Computed values

Q: What does PET-MAD-S 1.6 (machine-learned potential) give for monoclinic Al1 Ga3 N3 P1 (Cm, no. 8) (under uniaxial strain of -2% in the [001] direction)?
A: The volume is 13 Å³/atom.

Q: What does PBEsol give for orthorhombic Br5 I1 Rb2 Sn1 Sr1 (Pmmm, no. 47)?
A: The volume is 41 Å³/atom.

In the lab, Ba1 Si1 (Cmcm) at ambient pressure shows a volume of 30.97 Å³/atom (diffraction).
Q: What does r²SCAN give for orthorhombic Ba1 Si1 (Cmcm, no. 63) (under 1 GPa pressure)?
A: The volume is 31 Å³/atom.

Experiment gives Cs1 Sn1 (I41/acd) a volume of 45.51 Å³/atom (295 K, diffraction).
Q: What does PBE give for orthorhombic Cs1 Sn1 (Cmcm, no. 63)?
A: The volume is 51 Å³/atom.

Q: What does PET-OMat-S (machine-learned potential) give for orthorhombic Ge2 Ni1 Pt1 (Pmc21, no. 26) (under uniaxial strain of +1% in the [100] direction)?
A: The volume is 15 Å³/atom.

In the lab, TiB (Pnma) shows a volume of 10.67 Å³/atom (diffraction).
Task: estimate the SevenNet-0 (machine-learned potential) result for TiB (Pnma).
Answer: volume 11 Å³/atom

Q: What does PBE give for rhombohedral As4 Ga3 In2 N1 (R3m, no. 160)?
A: The volume is 24 Å³/atom.

Task: estimate the MEAM (force field) result for tetragonal Fe3 Mn3 Ni2 (P4mm, no. 99).
Answer: volume 12 Å³/atom

Task: estimate the SevenNet-0 (machine-learned potential) result for trigonal In4 N8 Sc3 Y1 (P3m1, no. 156) ((11-20)-plane biaxial strain: -1%).
Answer: volume 16 Å³/atom

Task: estimate the PBE result for tetragonal O6 Sn1 Sr2 Ta1 (P4/mmm, no. 123) (under 3 GPa pressure).
Answer: volume 14 Å³/atom

Q: What does PBE give for monoclinic Hf2 Mo1 Si4 Ti1 (Pm, no. 6) ((001)-plane biaxial strain: -1%)?
A: The volume is 16 Å³/atom.

Task: estimate the WC result for rhombohedral Al1 Bi1 O6 Sc2 (R3, no. 146).
Answer: volume 12 Å³/atom